DFT results

rev-vdW-DF2 run on ordered W0.5Mo0.5Se2 (space group P-6m2, hexagonal), (0001) biaxial strain, ε∥ = +2%, ε⊥ = 0 finished: CBM effective mass = 0.75 m_0
TPSS run on SnTiPb2O6 (space group Pmm2, orthorhombic), in the Pb2ZrSnO6 lattice finished: calculated bandgap = 1.99 eV
MACE-MPA-0 (machine-learned potential) run on ZnCuO2 (space group P-6m2, hexagonal) finished: min. optical phonon freq. at Γ (imag. as negative) = 124.9 cm⁻¹
DFT-LDA run on ordered In0.25Ga0.75Te0.5Se0.5 (space group P3m1, trigonal), uniaxially strained by +2% along [0001] (remark: doubtful: the gap is so narrow that the bands may be crossed or inverted) finished: calculated direct gap Eg,dir = 0.137 eV
DFT-LDA run on Li2NaBi (space group Fm-3m) finished: atomic volume = 19.6 Å³/atom
PBE+D3(BJ) run on ordered SnS1.5Se0.5 (space group P3m1, trigonal), (0001) plane strained biaxially by +0.5% finished: a = 3.727 angstrom, length of lattice vector c = 11.71 angstrom, ρ_calc = 4.861 g/cc, avg. NN distance rNN = 2.617 angstrom, minimum distance from Sn to its nearest neighbors = 2.597 angstrom, distance from tin to the furthest atom in its first coordination sphere = 2.693 angstrom
GGA-PBE run on TaNb3N4 (space group Pm), -0.5% uniaxial strain along [010] finished: D(E) averaged from about 0.2 eV below to about 0.2 eV above EF = 0.297 states/eV per atom
GGA-PBEsol run on TiNi4GeO8 (space group F-43m, cubic), (111) plane strained biaxially by +2.25% finished: atomic volume = 10.2 Å³/atom
GW (G₀W₀@PBE) run on MgAgAs-type SnNiHf finished: calculated bandgap = 0.96 eV; vs experiment: band gap = 0.49 eV (roughly, above 200 K, from the activation of conduction, on a single crystal)
PBE+U run on TiAl2SrO6 (space group P4/mmm, tetragonal), in the SrAl2ZrO6 lattice finished: hole effective mass (harmonic mean over directions) = 0.690 m_0
r²SCAN run on nantokite (CuCl) finished: calculated direct gap Eg,dir = 0.927 eV; vs experiment: band gap = 3.4 eV (direct)
GGA-PBE run on CsCl-type SbIn (space group Pm-3m, cubic) finished: ρ_calc = 7.143 g/cc, avg. NN distance rNN = 3.293 angstrom, a = 3.803 angstrom, average distance from the Sb site to its 8 nearest neighbors = 3.293 angstrom; vs experiment: SbIn (F-43m): density = 5.775 g/cm³ (298 K)
MACE-MPA-0 (machine-learned potential) run on PbCaO2 (space group Pmma, orthorhombic) finished: min. optical phonon freq. at Γ (imag. as negative) = 64.27 cm⁻¹
GFN1-xTB (tight binding) run on AlGaInP3 (space group P3m1, trigonal) finished: min. optical phonon freq. at Γ (imag. as negative) = 50.26 cm⁻¹
PET-OMat-S (machine-learned potential) run on Ga4AlP4As (space group Imm2), -1.6% biaxial strain in the (001) plane finished: atomic volume = 21.0 Å³/atom
GGA-PBEsol run on Ga2CS (space group R3m, rhombohedral), uniaxially strained by +2% along [0001] finished: strain energy = 2.401 meV per atom, uniaxial stress (+ tensile, − compressive) = 2.460 GPa
GGA-PBE run on VMoSe4 (space group Cmmm, orthorhombic) finished: a = 8.620 angstrom, b lattice parameter = 8.738 angstrom, length of lattice vector c = 3.370 angstrom, ρ_calc = 6.054 g/cc, avg. NN distance rNN = 2.476 angstrom
GGA-PBE run on PbVCSn (space group P3m1, trigonal), pressurized to 12 GPa finished: D(E) averaged from about 0.2 eV below to about 0.2 eV above EF = 0.754 states/eV per atom
PET-OMat-S (machine-learned potential) run on RuSi2 (space group Fm-3m, cubic), in the NiSi2 lattice finished: Hill shear modulus = 20.69 GPa, VRH-averaged elastic modulus E = 60.59 GPa, elastic constant C11 = 309.7 GPa, elastic constant C12 = 266.7 GPa, elastic constant C44 = 20.18 GPa
GGA-PBEsol run on β-Ge3N4 (space group P63/m) finished: CBM effective mass = 0.25 m_0
MACE-MPA-0 (machine-learned potential) run on CoAl (space group R-3m), -2% biaxial strain in the (0001) plane finished: strain energy = 10.00 meV per atom, mean biaxial stress (tension positive) = -6.987 GPa
GGA-PBEsol run on SnCuNi2 (space group Ama2, orthorhombic), (001) plane strained biaxially by -1.2% finished: D(E) averaged from about 0.2 eV below to about 0.2 eV above EF = 0.573 states/eV per atom, strain energy = 3.044 meV per atom, mean biaxial stress (tension positive) = -3.224 GPa
revPBE run on NiPdSi (space group P6_3/mmc, hexagonal) finished: min. optical phonon freq. at Γ (imag. as negative) = -59.39 cm⁻¹
PBEsol+D3 run on Al3In3P4As2 (space group Cm, monoclinic) finished: CBM effective mass = 0.30 m_0